Crystal, Symmetry, System, observed, Functional, Atomic volume [Å^3/atom]
Mo2SnTa7, P4/nmm, -, -, r2SCAN+rVV10, 17.8
CGd2Ir6, Fm-3m, -, -, r²SCAN, 15.4
NaNbO6Sr3, R-3c, -, -, r²SCAN, 14.5
ScRu2Sb, Fm-3m, -, -, r2SCAN+rVV10, 15.8
α-zirconium phosphite, -, -, Zr(HPO3)2 (P-3m1): volume 12.89 Å³/atom (diffraction), r²SCAN, 13.1
InPtSc, P-62m, -, -, r²SCAN, 19.4
LaSmThAl6, P-6m2, -, -, r²SCAN, 24.0
ordered Na1.5Li0.5MoO4, P4332, -, -, r²SCAN, 12.6
Cu3S4Zn2, Pm, nonmagnetic calculation, -, r²SCAN, 17.7
KO6TeV, P3, -, -, r²SCAN, 14.9
Ca2IIr2, P-6m2, -, -, r²SCAN, 26.9
BBa3O3P, P63/mmc, -, volume 22.13 Å³/atom (diffraction), r2SCAN+rVV10, 22.0